Calculated properties

vaterite CaCO3 (Ama2 model), +2% biaxial strain in the (001) plane by SCAN → conduction-band effective mass 0.66 mₑ
ordered InP0.25Sb0.75 (Cm), +1.6% biaxial strain in the (010) plane by DFT-PBEsol → energy relative to the unstrained structure 4.604 meV per atom, mean in-plane normal stress in the tension-positive convention 1.425 GPa
face-centered cubic Mo by DFT-r2SCAN → V/N 16 Å^3/atom [experiment: Mo (Im-3m): volume 15.57 Å³/atom (diffraction)]
ordered CdSn0.5Ge0.5As2 (Aem2) by DFT (LDA) → V/N 26 Å^3/atom